When tetragonal Nb2Fe2SnTe (P-4m2) is calculated with HSE, the calculated energy gap is 1.14 eV.

We ran r2SCAN+rVV10 on the (211) face of monoclinic Ag3Au3Ge10P12 (C2) (remark: may be polar) and found that its specific surface energy is 1.01 J/m^2.

When tetragonal YPO4 (I41/amd) (temperature: 300) is calculated with Boltzmann equation in PET-MAD, on a structure that the potential relaxed and DFT didn't, the orientationally averaged κ_ph at room temperature from the BTE with MLIP force constants is 16.54 W/(m·K), the largest eigenvalue of the κ_l tensor at room temperature (MLIP + BTE) is 24.11 W/(m·K), the lowest directional lattice thermal conductivity at room temperature from the Boltzmann transport equation with a machine-learning interatomic potential is 12.75 W/(m·K), the lattice thermal conductivity anisotropy ratio κ_max/κ_min at room temperature (BTE, machine-learned potential) is 1.89, the mean phonon thermal conductivity κ_ph at room temperature for isotopically pure material (Boltzmann transport, machine-learned force field) is 16.57 W/(m·K) and the average phonon linewidth as a percentage of frequency at room temperature from a BTE calculation with a machine learning potential (MLP) is 0.96 %. In experiments on it, the thermal conductivity is 12.02 W/(m K) (polycrystal, 98% dense, 293 K, from thermal diffusivity and specific heat).

We ran r2SCAN, at 300 K with vibrations on YTh3In2 (Fmm2) and found that its r2SCAN volume at room temperature including vibrational effects is 30.77 Å^3/atom.